Computed values

According to DFT-PBEsol, monoclinic CuGaTeS [#9] has a B_0 of 69 GPa. According to revTPSS, monoclinic ScAgSSe [#8] (-1% (010) biaxial strain) has a theoretical band gap of 0.77 eV. According to DFT-HSE06, tetragonal Cs2GeF2Cl4 [#139] (+1% (001) biaxial strain) has a theoretical band gap of 4.63 eV. At the DFT-PBEsol level, delafossite CuAlO2 [R-3m] (-1% biaxial strain in the (11-20) plane) shows an E(ε) − E(0) of 3.297 meV/atom and an average in-plane stress (tensile positive) of -5.084 GPa. At the DFT-r2SCAN level, trigonal Lu3Ag2Al [#164] (in the Y3Ag2Al lattice) shows a ρ × λ parallel to the c axis of 16.63 10⁻¹⁶ Ω m². According to GFN1-xTB (tight binding), Ga4P2AsSb [P3m1] has a B_0 of 62 GPa. According to MACE-MPA-0 (machine-learned potential), monoclinic Ge3Si6C [#8] (-1.5% axial strain in the [001] direction) (remark: without LO-TO splitting) has a highest phonon wavenumber at q = 0 (without LO–TO splitting) of 488 1/cm. At the DFT-PBEsol level, Sc2SbTe [R3m] shows a volume per atom of 24.7 Å3/atom. At the DFT-PBEsol level, monoclinic CuInAg [#11] shows a theoretical band gap of 0.00 eV. According to DFT-HSE06, cubic LiTiPtIn [#216] has a theoretical E_g (direct) of 1.937 eV. According to DFT-r2SCAN, tetragonal Al2PAs [#115] (under biaxial strain of -3% in the (110) plane, other dimensions fixed) has an E(ε) − E(0) of 24.52 meV/atom and an average in-plane stress (tensile positive) of -6.418 GPa. At the DFT-HSE06 level, tetragonal Cd5STe4 [#82] (under +3.38% shear between [001] and [110]) shows a theoretical E_g (direct) of 1.461 eV, an E(ε) − E(0) of 2.547 meV/atom and a shear stress σ_s of 0.730 GPa. According to r2SCAN+D3(BJ), monoclinic dialuminum trisulfide (Al2S3) [#12] (-3% (001) biaxial strain) has a theoretical band gap of 2.68 eV. Experiment gives unstrained Al2S3 (P61) a band gap of 4.1 eV. At the MACE-MPA-0 (machine-learned potential) level, rhombohedral Sr2FeAuO6 [#148] (remark: not the ground state) shows a C44 of 39.98 GPa, a Poisson's ratio (Voigt–Reuss–Hill average) of 0.389, a polycrystalline longitudinal sound velocity of 5.030 km s⁻¹, a polycrystalline shear wave velocity of 2.146 km s⁻¹ and a θ_D^el of 307.1 K. At the DFT-PBEsol level, RbKLiBi [P21/m] shows a polycrystalline shear wave velocity of 1.405 km s⁻¹ and a θ_D^el of 138.3 K. At the DFT-PBEsol level, tetragonal LiFeBr4 [#82] shows a directionally averaged hole effective mass (harmonic mean) of 1.234 m₀, a polycrystalline shear modulus in the Voigt-Reuss-Hill approximation of 3.21 GPa, an isotropic Young's modulus in the Voigt–Reuss–Hill (VRH) scheme of 8.11 GPa, a C11 of 8.55 GPa, a C12 of 2.02 GPa and a C13 of 5.72 GPa. According to DFT-HSE06, HfCuPd3Zn [R3m] has a DOS within ~0.2 eV of E_F of 0.381 states/eV per atom. At the SevenNet-0 (machine-learned potential) level, monoclinic Ba2SrGa2AsP3 [#8] shows a ΔE_f of -0.90 eV per atom. At the HISS level, orthorhombic WV3C4 [#25] shows a volume per atom of 9.2 Å3/atom. At the DFT (LDA) level, Mg2ScSn [P4/mmm] (at 2 GPa) shows a volume per atom of 20.1 Å3/atom. According to DFT-r2SCAN, tetragonal Ba2Ca2P2O [#139] (remark: without LO-TO splitting) has a highest phonon wavenumber at q = 0 (without LO–TO splitting) of 360 1/cm. According to vdW-DF3-opt1, rhombohedral La2SbSe [#166] has a DOS within ~0.2 eV of E_F of 0.442 states/eV per atom and a Fermi velocity averaged over the Fermi surface of 5.660 10⁵ m/s. According to DFT-PBEsol, Rh2O3(II)-type gallium sesquioxide (-1% (100) biaxial strain) (remark: without LO-TO splitting) has a highest phonon wavenumber at q = 0 (without LO–TO splitting) of 724 1/cm. As measured, unstrained Ga2O3 (beta, monoclinic, C2/m) has a highest zone-centre phonon of 767.3 cm⁻¹ (293 K, polarized micro-Raman). According to PET-MAD-S 1.6 (machine-learned potential), cubic Rb2LuInI6 [#225] has a volume per atom of 47.8 Å3/atom.